{"formula": "CaBi2Te4", "sg": "R-3m", "xc": "HSE06 hybrid DFT", "calculated band-gap energy [eV]": 1.08}
{"formula": "D022 VPt3", "sg": "I4/mmm", "xc": "r2SCAN meta-GGA", "mass per unit volume [g/cm^3]": 17.91, "ΔE vs. competing phases [meV per atom]": 5, "crystal binding energy relative to isolated atoms [eV atom⁻¹]": 5.92, "total DOS at the Fermi energy [per eV per atom]": 0.72}
{"formula": "Y2Ni2Al", "sg": "Immm", "xc": "r2SCAN, quasi-harmonic to first order", "direction-averaged linear expansion coefficient α_L(300 K) computed with the r2SCAN functional [×10⁻⁶ K⁻¹]": 12.61, "linear thermal expansivity α averaged from 300 K to 1000 K using the r2SCAN meta-GGA [×10⁻⁶ K⁻¹]": 13.3, "average Grüneisen parameter at 300 K (r2SCAN)": 1.66, "(∂P/∂T)_V at 300 K (r2SCAN) [MPa/K]": 3.54}
{"formula": "KCaBiCl6", "sg": "P-31c", "xc": "perturbation theory (r2SCAN)", "ε_∞ (AMSET input)": 2.8}
{"formula": "Ca3(BO3)2", "sg": "R-3c", "xc": "r2SCAN meta-GGA", "static k value": 10.2}
{"formula": "Cu3Ga3Te4Se2", "sg": "C2", "xc": "r2SCAN+rVV10", "E_f [eV atom⁻¹]": -0.38}
{"formula": "Hf3GaO", "sg": "Cmcm", "case": "(001) surface", "xc": "r2SCAN meta-GGA", "surface energy [J m-2]": 2.08}
{"formula": "Y4CuS3", "sg": "Cmmm", "xc": "HSE06 hybrid DFT", "V/N [Å^3/atom]": 21.5}
{"formula": "La5ZnI4", "sg": "I4/m", "xc": "r2SCAN+rVV10", "E_f [eV atom⁻¹]": -1.04}
{"formula": "ScHf5Si4", "sg": "P4/m", "xc": "r2SCAN meta-GGA", "V/N [Å^3/atom]": 18.1}
{"formula": "NaCd2InTe4", "sg": "I-42m", "xc": "r2SCAN+rVV10", "mass per unit volume [g/cm^3]": 5.03, "ΔE vs. competing phases [meV per atom]": 25, "crystal binding energy relative to isolated atoms [eV atom⁻¹]": 2.64}
{"formula": "LiTi3O6", "sg": "Cm", "case": "double counting: fixed, bands: r2scan, kelvin: 600", "xc": "r2SCAN+DMFT at 600 K with a fixed double counting", "remark": "with mostly assumed scattering", "κ_el (DMFT, PM phase, T = 600 K) [W/m-K]": 2.6}
{"formula": "HgSnAs2", "sg": "I-42d", "case": "temperature: 300, mass of: Hg, mass: 65.4", "xc": "Boltzmann equation in r2SCAN+rVV10, with Hg's mass set to 65.4", "mean fractional linewidth ⟨Γ/ω⟩ at T = 300 K from the phonon BTE (r2SCAN, one element assigned a different mass) [%]": 3.70, "share of κ_lat due to interband phonon tunnelling at 300 K (r2SCAN, Boltzmann equation, mass substitution on one element) [%]": 8.26, "relative weight of four-phonon processes in the scattering of heat-conducting phonons at 300 K after changing the mass of one atomic species (r2SCAN Boltzmann transport) [%]": 39.2, "phonon MFP at 50% κ_L accumulation at 300 K from the r2SCAN BTE with the atomic mass of one element modified [nm]": 13.3}
{"formula": "ZrMoP", "sg": "P4/nmm", "xc": "linear response in PBEsol", "λ": 0.60}
{"formula": "Sr2PbO4", "sg": "Cmce", "xc": "HSE06 hybrid DFT", "calculated band-gap energy [eV]": 2.70, "expt.": "Sr2PbO4 (Pbam): optical gap = 1.75 eV (roughly, at room temperature, by diffuse reflectance, on a powder)"}
{"formula": "InAlO3", "sg": "P63/mmc", "xc": "HSE06 hybrid DFT", "calculated band-gap energy [eV]": 4.11}
{"formula": "ordered PbSe0.5S0.5", "sg": "R-3m", "xc": "r2SCAN+rVV10", "lattice thermal conductivity along the most conductive direction at 300 K (BTE, r2SCAN) [W/m-K]": 1.42}
{"formula": "HfNbC2", "sg": "R-3m", "xc": "r2SCAN meta-GGA", "rms group velocity of electrons at the Fermi energy [10⁵ m/s]": 7.10}
{"formula": "Fe3(P2O7)2", "sg": "P21/c", "xc": "r2SCAN+U", "G [GPa]": 53, "elastic modulus (E) [GPa]": 130}
{"formula": "ordered In1.5Al0.5O3", "sg": "R-3", "xc": "r2SCAN meta-GGA", "aa component of the lattice thermal conductivity tensor at 300 K (BTE with r2SCAN force constants) [W/m-K]": 13.59, "κ_ph(300 K) parallel to b from the Peierls–Boltzmann equation at the r²SCAN level [W/m-K]": 13.59, "phonon thermal conductivity along the c axis at 300 K from r2SCAN Boltzmann transport calculations [W/m-K]": 11.21, "phonon mean-free-path at a normalised accumulated thermal conductivity of 0.5 at 300 K (Peierls–Boltzmann equation, r²SCAN) [nm]": 129.2, "isotropic average of the lattice thermal conductivity tensor at 300 K without isotopic disorder (phonon Boltzmann equation, r2SCAN meta-GGA) [W/m-K]": 12.81, "four-phonon scattering fraction for heat-carrying modes at 300 K from the Boltzmann transport equation with r2SCAN [%]": 2.9}
{"formula": "Sr2PrInTe5", "sg": "Cmc21", "case": "carriers: both", "xc": "HSE06 hybrid DFT", "remark": "without spin-orbit coupling", "HSE06 electron effective mass along the lightest direction [m_0]": 0.17, "maximum eigenvalue of the electron effective mass tensor at the HSE06 level [m_0]": 10.09, "m*_DOS,e (HSE06) [m_0]": 0.54, "assured HSE06 electron DOS effective mass [m_0]": 0.54, "electron Fermi-surface complexity factor calculated with the HSE06 hybrid functional": 2.3, "assured N_v*K* for electrons (HSE06)": 2.3}
{"formula": "CaMo2O4", "sg": "Fd-3m", "xc": "r2SCAN+U+rVV10", "max. atomic moment [μ_B]": 1.76, "magnetization [T]": 0.00, "energy advantage of parallel spin alignment over the best alternative arrangement [meV per magnetic atom]": -88}
{"formula": "Sc2HfSe4", "sg": "Cmmm", "xc": "r2SCAN meta-GGA", "mass per unit volume [g/cm^3]": 6.17, "ΔE vs. competing phases [meV per atom]": 21, "crystal binding energy relative to isolated atoms [eV atom⁻¹]": 5.28, "total DOS at the Fermi energy [per eV per atom]": 0.47}
{"formula": "Sc2Cu5Zn2Ga", "sg": "R-3m", "case": "without spin polarization", "xc": "r2SCAN meta-GGA", "calculated band-gap energy [eV]": 0.00}